Calculated properties

With rev-vdW-DF2, we obtain for Zr2MoRu3Si3 in Amm2 a cell volume per atom of 15 Å3/atom. In experiments on NdTe (Fm-3m), the volume is 30.50 Å³/atom (diffraction). Calculations on rock salt NdTe with r2SCAN yield a cell volume per atom of 33 Å3/atom. Calculations on MoFe2Al in Fm-3m with PBEsol (remark: not the ground state) yield a cell volume per atom of 12 Å3/atom. With PET-OMat-S (machine-learned potential), we obtain for PtPd2NiGe4 in Pm (-1.5% biaxial strain in the (001) plane) a cell volume per atom of 16 Å3/atom. With PBE+D3, we obtain for monoclinic InSe (+0.75% [010] uniaxial strain) a cell volume per atom of 27 Å3/atom. Calculations on Bi2RuGaO6 in P4/mmm (at 8 GPa) with PBE yield a cell volume per atom of 12 Å3/atom. Experiment gives BaMnSb2 (I4/mmm) at ambient pressure a volume of 31.22 Å³/atom (diffraction). Calculations on BaMnSb2 in I4/mmm (at 3 GPa) with PBEsol yield a cell volume per atom of 27 Å3/atom. When BaS (Fm-3m) is measured, the volume is 32.58 Å³/atom (diffraction). With vdW-DF-cx, we obtain for BaS in F-43m a cell volume per atom of 43 Å3/atom. Calculations on SnCdSeTe in Pm with LDA yield a cell volume per atom of 26 Å3/atom. Calculations on Fe6GaBi in P-6m2 (magnetic ordering: ferromagnetic) with PBEsol yield a cell volume per atom of 13 Å3/atom. With PBEsol, we obtain for CdBe4SSe4 in Imm2 a cell volume per atom of 18 Å3/atom. Calculations on RhAl3 in Pm-3m (-1% uniaxial strain along [111]) with PBEsol yield a cell volume per atom of 14 Å3/atom. Calculations on ZrTe5 in Cmcm with PET-OMat-S+D3(BJ) (machine-learned potential) yield a cell volume per atom of 32 Å3/atom. Measurements on unstrained BaSnS2 (P21/c) find a volume of 28.57 Å³/atom (diffraction). With r2SCAN+rVV10, we obtain for BaSnS2 in P21/c (+2% [010] uniaxial strain) a cell volume per atom of 29 Å3/atom. With AM05, we obtain for Co3Cu2 in C2/m (+0.8% biaxial strain in the (100) plane) a cell volume per atom of 11 Å3/atom. Calculations on Sc4C3 in R-3m with LDA yield a cell volume per atom of 15 Å3/atom.